Ta3RuN4 (P-3m1), on the lattice of Mo3RuN4 / DFT-PBEsol / density of states within about 0.2 eV of the Fermi level: 0.459 states/eV per atom
Nb4N3 (Cmmm, no. 65) / r²SCAN+D3(BJ) / density of states within about 0.2 eV of the Fermi level: 0.471 states/eV per atom
YbHgSn (P63mc, no. 186), +2% biaxial strain in the (0001) plane / optB86b-vdW (remark: doubtful) / density of states within about 0.2 eV of the Fermi level: 0.203 states/eV per atom
Ta2WB6 (R-3m, no. 166) / rMS-RPBEl / density of states within about 0.2 eV of the Fermi level: 0.375 states/eV per atom
WAs2 (tungsten diarsenide) (C2/m, no. 12), +0.5% biaxial strain in the (001) plane / DFT-HSE06 / density of states within about 0.2 eV of the Fermi level: 0.228 states/eV per atom / energy relative to the unstrained cell: 0.882 meV/atom / mean in-plane stress, positive in tension: 1.610 GPa
Sc2RuPd (P4/mmm, no. 123) / DFT-r2SCAN / density of states within about 0.2 eV of the Fermi level: 0.275 states/eV per atom / mean Fermi velocity: 5.478 10⁵ m/s
IrPtGe (P-62m, no. 189) / DFT-PBEsol / density of states within about 0.2 eV of the Fermi level: 0.807 states/eV per atom
rock-salt zirconium(III) nitride / DFT-PBEsol / density of states within about 0.2 eV of the Fermi level: 0.325 states/eV per atom / mean Fermi velocity: 10.39 10⁵ m/s / Drude plasma energy (mean over directions): 8.882 eV / resistivity times mean free path, ρλ (mean over directions): 6.644 10⁻¹⁶ Ω m² [observed: ZrN (Fm-3m): plasma energy 8.08 eV (film, Drude-Lorentz fit to a published dielectric function)]
CoNi2 (I4/mmm, no. 139) / DFT-r2SCAN / density of states within about 0.2 eV of the Fermi level: 0.823 states/eV per atom / mean Fermi velocity: 3.929 10⁵ m/s / spin polarisation near the Fermi level: -63.50 % / largest spin moment on one atom: 1.975 μB
ZrAl2Si (I4/mmm, no. 139) / DFT-PBEsol / density of states within about 0.2 eV of the Fermi level: 0.425 states/eV per atom / mean Fermi velocity: 5.145 10⁵ m/s / shear modulus (Hill average): 80.79 GPa / Young's modulus (Hill average): 197.4 GPa / elastic constant C11: 216.8 GPa / elastic constant C12: 117.4 GPa
Ga2GeS (R-3m) / r²SCAN+SOC / density of states within about 0.2 eV of the Fermi level: 0.374 states/eV per atom / mean Fermi velocity: 9.297 10⁵ m/s
Ni2CuAl (Fm-3m, no. 225) / DFT-HSE06 / density of states within about 0.2 eV of the Fermi level: 0.430 states/eV per atom / mean Fermi velocity: 6.260 10⁵ m/s
Hg2SnSiBi4 (I-4, no. 82) / DFT-PBEsol / density of states within about 0.2 eV of the Fermi level: 0.170 states/eV per atom
Ti2ZnGe3 (Amm2, no. 38), +2% biaxial strain in the (100) plane / LDA (VWN) / density of states within about 0.2 eV of the Fermi level: 0.521 states/eV per atom
Pd2GaSi (P4/mmm, no. 123) / DFT-r2SCAN / density of states within about 0.2 eV of the Fermi level: 0.291 states/eV per atom / mean Fermi velocity: 8.498 10⁵ m/s / Drude plasma energy (mean over directions): 6.710 eV / Drude plasma energy (in the basal plane): 6.978 eV / Drude plasma energy (along c): 6.140 eV / resistivity times mean free path, ρλ (mean over directions): 10.35 10⁻¹⁶ Ω m²
Sr2RhZn (Amm2, no. 38) / DFT-PBEsol / density of states within about 0.2 eV of the Fermi level: 0.529 states/eV per atom / mean Fermi velocity: 4.123 10⁵ m/s / shear modulus (Hill average): 18.75 GPa / Young's modulus (Hill average): 47.43 GPa / Drude plasma energy (mean over directions): 3.414 eV / resistivity times mean free path, ρλ (mean over directions): 21.84 10⁻¹⁶ Ω m²